monoclinic SiC7 [Cm, No. 8] by GGA-PBEsol → cell volume per atom 6.8 Å3/atom
tetragonal TlSnBi [I4mm, No. 107] by PBEsol+D3 (remark: doubtful: it relaxed to a cell whose proportions differ from the given one's by over 8%) → cell volume per atom 27.9 Å3/atom
CaIrO3 [P6322], at 4 GPa by MACE-MPA-0 (machine-learned potential) → cell volume per atom 13.1 Å3/atom [experiment: CaIrO3 (Cmcm) at ambient pressure: volume = 11.34 Å³/atom (298 K, diffraction)]
Pt3Ir2Al [Cmmm] by optB88-vdW → cell volume per atom 15.1 Å3/atom
cubic Pb2AlNbO6 [Fm-3m, No. 225] by vdW-DF2 → cell volume per atom 13.0 Å3/atom
monoclinic MgCd7O8 [Cm, No. 8] by SevenNet-l3i5 (machine-learned potential) → cell volume per atom 16.4 Å3/atom
monoclinic ZnBi2O6 [C2, No. 5] by GGA-PBEsol → cell volume per atom 12.8 Å3/atom
monoclinic C2H6Hg [P2_1/c, No. 14] by PET-MAD-S 1.6+D3(BJ) (machine-learned potential) (remark: doubtful: it relaxed to a cell whose proportions differ from the given one's by over 8%) → cell volume per atom 10.7 Å3/atom
CrNi8 [I4/mmm] by r²SCAN → cell volume per atom 10.8 Å3/atom
orthorhombic LaPtGa2 [Cmmm, No. 65] by PET-OMat-S (machine-learned potential) → cell volume per atom 21.7 Å3/atom
Hf2TlC MAX phase by OFR2 → cell volume per atom 17.4 Å3/atom
cubic ZrWMn4 [F-43m, No. 216] by r2SCAN-L → cell volume per atom 13.2 Å3/atom
triclinic CuWO4, uniaxial [001] strain of +2% by PET-OMAD-S (machine-learned potential) → cell volume per atom 11.2 Å3/atom [experiment: unstrained CuWO4 (P-1): volume = 11.10 Å³/atom (diffraction)]
Ba2HgSbBi [Cmc21], -0.75% biaxial strain in the (001) plane by GGA-PBEsol → cell volume per atom 37.1 Å3/atom
tetragonal HfZr2Mg3 [I4/mmm, No. 139], (110) in-plane biaxial strain of -3% by PET-OMAD-S (machine-learned potential) → cell volume per atom 20.9 Å3/atom
tetragonal Pt8Al [I4/mmm, No. 139], uniaxial [001] strain of -1% by OFR2 → cell volume per atom 14.9 Å3/atom